With LDA, we obtain for FeSbS2Se2 (P-6m2, no. 187) (remark: not the ground state) a computed energy gap of 0.00 eV. With PBEsol, we obtain for Pt2Pd2GeSi3 (Pm, no. 6) a volume of 15.1 A^3/atom. Calculations on CsPbBr3 (Pm-3m) (on the lattice of CsPbI3) with SCAN yield an effective mass of electrons of 0.29 m_0. Calculations on L12 Fe3Pt (Pm-3m) (-1% biaxial strain in the (001) plane) with PBE yield a magnetic moment per atom of 2.10 μB/atom. When unstrained Fe3Pt (Cu3Au (L1_2) type, ordered, Pm-3m) is measured, the saturation moment per atom is 2.2 μB (extrapolated to 0 K, magnetization). With PBE, we obtain for NbZrCN (R3m, no. 160) (pressurized to 2.5 GPa) a cell parameter a of 3.202 angstrom, a c-axis length of 15.77 angstrom, a volumetric mass density of 7.477 g/cm³, a mean distance to the closest neighbouring atom of 2.245 angstrom, a shortest N–X distance (X in the first shell) of 2.270 angstrom and a longest center-to-vertex distance in the N coordination polyhedron of 2.310 angstrom. Calculations on lithium nitrate (R-3c, no. 167) (+1% [11-20] uniaxial strain, lateral dimensions fixed) with PBEsol (remark: without LO-TO splitting) yield a highest optical phonon frequency at Γ of 1409 cm^-1. Experiment gives unstrained LiNO3 (R-3c) a highest zone-centre phonon of 1385 cm⁻¹ (single crystal, polarized Raman spectroscopy). With PBEsol, we obtain for In2CO (P-6m2, no. 187) a DOS near E_F (about ±0.2 eV) of 0.128 states/eV per atom. Calculations on K2FeCoSe4 (C2, no. 5) (+2.4% (001) biaxial strain) with PBEsol yield a magnetic moment per atom of 0.13 μB/atom. Calculations on Sn2PbSi5 (Cmm2, no. 35) with GFN1-xTB (tight binding) (remark: without LO-TO splitting) yield a highest optical phonon frequency at Γ of 438 cm^-1. With GW (G0W0@PBE), we obtain for GaAl2As3 (P3m1, no. 156) a computed energy gap of 1.45 eV. Calculations on LaFe4Si2 (Pnnm, no. 58) with PBE yield a magnetic moment per atom of 1.01 μB/atom. With r2SCAN, we obtain for Fe3NO4F3 (R3, no. 146) a magnetic moment per atom of 0.00 μB/atom.